Experiment gives unstrained PdTe2 (Cd(OH)2 (C6) type, P-3m1) a density of 8.3 g/cm³ (single crystal, X-ray density). Experiment gives unstrained PdTe2 (P-3m1) a = 4.024, c = 5.113 Å (113 K, diffraction). PBEsol gives merenskyite (palladium ditelluride) (-2% [1-100] uniaxial strain) a lattice constant a of 3.983 Å, a lattice constant c of 5.126 Å, a density of 8.414 g/cm³, a mean distance to the nearest neighbour of 2.692 Å, a shortest distance from Pd to its first shell of neighbours of 2.692 Å and a longest distance from Pd to its first shell of neighbours of 2.693 Å. PBEsol predicts that AuCuGa$_2$O$_4$ (space group P-6m2) (at a pressure of 9 GPa) has a lattice constant a of 2.926 Å, a lattice constant c of 11.78 Å, a density of 8.823 g/cm³ and a mean distance to the nearest neighbour of 1.922 Å. When unstrained NdAlSi (I41md) is measured, a = 4.197, c = 14.492 Å (single crystal, 100 K, single-crystal neutron diffraction). PBE gives NdAlSi (space group I4$_1$md) ((001) biaxial strain, ε = +1.5%) a lattice constant a of 4.319 Å, a lattice constant c of 14.47 Å, a density of 4.904 g/cm³, a mean distance to the nearest neighbour of 2.688 Å, a shortest distance from Al to its first shell of neighbours of 2.422 Å and a longest distance from Al to its first shell of neighbours of 2.469 Å. PBEsol predicts that Ta$_2$W$_2$Mo (space group Fmm2) has a lattice constant a of 3.176 Å, a lattice constant b of 4.563 Å, a lattice constant c of 22.53 Å, a density of 16.79 g/cm³, a mean distance to the nearest neighbour of 2.722 Å and a shortest distance from Ta to its first shell of neighbours of 2.752 Å.